How well do first-principles methods describe Pb4O(PO4)2 (P21/c)?

### Volume
| source | value | notes |
|---|---|---|
| DFT (r2SCAN) | 16.05 Å³/atom | calculated |
| experiment | 15.75 Å³/atom | diffraction |